{"compound": "copper chromium tungsten oxide CuCr2WO8", "space_group": "Cmmm, #65", "method": "r²SCAN+U", "mean atomic volume [Å^3/atom]": 10}
{"compound": "La-Mg-Zn compound La3MgZn8", "space_group": "R3m, #160", "method": "DFT (r2SCAN)", "mean atomic volume [Å^3/atom]": 20}
{"compound": "lanthanum germanide La2Ge3", "space_group": "P-1, #2", "method": "DFT (r2SCAN)", "mean atomic volume [Å^3/atom]": 25}
{"compound": "silver gold tin telluride AgAu2SnTe4", "space_group": "I-42m, #121", "method": "r²SCAN+rVV10", "mean atomic volume [Å^3/atom]": 32}
{"compound": "copper ruthenium fluoride CuRuF5", "space_group": "Imm2, #44", "method": "DFT (r2SCAN)", "mean atomic volume [Å^3/atom]": 14}
{"compound": "CuC10N2H8Br4", "space_group": "P-1", "method": "r²SCAN+rVV10", "mean atomic volume [Å^3/atom]": 14, "lab value": "volume 13.83 Å³/atom (85 K, diffraction)"}
{"compound": "KSO3Cl", "space_group": "P-3m1, #164", "method": "DFT (r2SCAN)", "mean atomic volume [Å^3/atom]": 20}
{"compound": "Ba2CaMnO6", "space_group": "C2/c", "method": "r²SCAN+U", "mean atomic volume [Å^3/atom]": 14}